## pyrite-type germanium dioxide
PET-OMAD-S (machine-learned potential) results
remark: without LO-TO splitting
highest zone-center phonon: 685 cm-1
measured: GeO2 (rutile, P42/mnm): highest zone-centre phonon 870 cm⁻¹ (single crystal, nonpolarized backscattering Raman)

## ScO2 [C2/m], -1.5% uniaxial strain along [100]
HSE06+BSE results
binding energy of the lowest direct exciton: 0.700 eV
energy of the lowest bright exciton: 4.704 eV
refractive index at 589 nm with excitons: 2.171

## K3AuS2 [R-3c]
SOGGA11 results
remark: doubtful: it includes the strain energy of another functional's geometry
formation energy: -0.70 eV/atom

## ε-Cu3Sn [Pmmn, #59], +4.5% shear strain between [010] and [100]
r2SCAN results
density of states within about 0.2 eV of the Fermi level: 0.257 states/eV per atom
energy relative to the unstrained cell: 5.635 meV/atom
shear stress: 2.740 GPa

## BeZn2CdTe4 [P-42m, #111]
r2SCAN results
static dielectric constant: 10.2

## rock-salt MgSe [Fm-3m]
QSGW results
calculated band gap: 3.62 eV
measured: MgSe (zinc blende, F-43m): band gap 4.05 eV (300 K)

## Rb2AuBr3Cl [Amm2, #38]
HSE06 results
lowest optical phonon at the zone centre (negative if imaginary): 47.56 cm⁻¹

## SrAgZn [P4/nmm, #129]
PBEsol results
elastic constant C33: 50.65 GPa
elastic constant C44: 21.35 GPa
Drude plasma energy (mean over directions): 4.713 eV
Drude plasma energy (in the basal plane): 5.379 eV
Drude plasma energy (along c): 2.960 eV
resistivity times mean free path, ρλ (mean over directions): 15.32 10⁻¹⁶ Ω m²

## Si4C3Ge [Pmm2], +1% biaxial strain in the (001) plane
r2SCAN results
remark: doubtful
energy relative to the unstrained cell: 2.440 meV/atom

## Pb2Be2SSe3 [P3m1, #156]
r2SCAN results
remark: without LO-TO splitting
highest zone-center phonon: 448 cm-1

## spinel MgV2O4, +1% biaxial strain in the (001) plane
r²SCAN+D3(BJ)-ATM results
remark: not the ground state
volume: 10.5 Å³/atom
measured: unstrained MgV2O4 (Fd-3m): volume 10.66 Å³/atom (diffraction)

## Sb2Se2Te [R3m], +1.2% uniaxial strain along [1-100]
r²SCAN+D3(BJ) results
lowest optical phonon at the zone centre (negative if imaginary): 44.00 cm⁻¹

## LaHf2Ga2 [I4/mmm, #139]
PBEsol+SOC results
calculated band gap: 0.00 eV

## BaSr2NiSi2O8 [P-3m1, #164]
CAM-B3LYP results
elastic constant C44: 56.96 GPa
largest spin moment on one atom: 1.788 μB
Poisson's ratio (Hill average): 0.266
longitudinal speed of sound in a polycrystal: 6.308 km/s
transverse speed of sound in a polycrystal: 3.563 km/s
elastic Debye temperature: 500.2 K

## Lu2Si2O7 [C2/m], +3% biaxial strain in the (100) plane
PET-MAD-S 1.6 (machine-learned potential) results
energy relative to the unstrained cell: 14.58 meV/atom
mean in-plane stress, positive in tension: 6.180 GPa

## LuCuSnS3 [P21/m]
r2SCAN results
bulk modulus: 46 GPa

## In4LaY [F-43m, #216]
r2SCAN results
electron-phonon coupling constant λ: 0.372
electrons' mean free path at 300 K: 6.902 nm

## Na2ScInCl6 [R3]
AK13 results
hole mass (harmonic mean over directions): 2.815 m_e

## CsMg2Cd2As3 [Pmmm, #47], on the lattice of CsMg2Zn2As3
PBEsol+D3(BJ) results
calculated band gap: 0.43 eV

## TiZrPtS6 [P3m1]
HSEsol results
calculated smallest direct gap: 0.902 eV

## lithium aluminum disulfide [I-42d, #122]
r²SCAN+rVV10 results
calculated band gap: 3.93 eV

## LiYNiSi [F-43m, #216], on the lattice of LiYPdSi
r2SCAN results
remark: without LO-TO splitting
highest zone-center phonon: 351 cm-1

## Cu2InGaTe2Se2 [P1, #1]
PET-OMAD-S (machine-learned potential) results
remark: without LO-TO splitting
highest zone-center phonon: 219 cm-1

## GaAl2P2N [Imm2, #44]
AFQMC results
cohesive energy: 4.299 eV/atom

## CuCNS [P63mc], +1.8% shear strain between [0001] and [1-100]
DD-r²SCANH results
calculated smallest direct gap: 4.303 eV
measured: CuCNS (rhombohedral beta-CuCNS, R3m): smallest direct gap 3.84 eV (film, UV-vis absorption)

## Zr2RhAu [P4/mmm, #123]
PBEsol results
density: 11.20 g/cm³
mean distance to the nearest neighbour: 2.899 Å
lattice constant a: 4.271 Å
lattice constant c: 3.922 Å
mean distance from the Rh site to its 12 nearest neighbours: 2.939 Å

## TaReS3Te [P3m1, #156]
rVV10 results
density: 7.688 g/cm³
mean distance to the nearest neighbour: 2.518 Å
lattice constant a: 3.426 Å
lattice constant c: 12.56 Å
mean distance from the Re site to its 6 nearest neighbours: 2.446 Å

## Ti3MoRu4 [P4/mmm, #123]
PBEsol results
remark: without LO-TO splitting
highest zone-center phonon: 353 cm-1

## Ca2Ag3Au [R-3m, #166], on the lattice of Ca2Pd3Au
r2SCAN results
lowest optical phonon at the zone centre (negative if imaginary): 63.47 cm⁻¹

## Ba2CrO4 [I4/mmm, #139], on the lattice of Ba2MoO4
PBEsol results
mean distance to the nearest neighbour: 2.174 Å
mean distance from the Cr site to its 6 nearest neighbours: 1.963 Å

## Sr2Ag [I4/mcm, #140]
HSE06 results
calculated band gap: 0.00 eV

## NaSrIrH6 [P3m1, #156]
r²SCAN+rVV10 results
electron effective mass: 0.94 m_e